DFT results

## rhombohedral Sn2NaAs2 [R-3m, no. 166], (0001) plane strained biaxially by +1.5%, remaining dimensions unchanged
DFT (r2SCAN) results
calculated band gap Eg: 0.00 eV
experiment: unstrained Sn2NaAs2 (R-3m): band gap 0 eV (a metal, no gap)

## cubic BiAlO3
hybrid DFT (HSE06) results
calculated band gap Eg: 2.69 eV

## trigonal Pb3SeTe2 [P-3m1, no. 164]
HSE06@PBE results
calculated band gap Eg: 0.98 eV

## rhombohedral BiV3Sb [R-3m, no. 166]
DFT-PBEsol results
calculated band gap Eg: 0.00 eV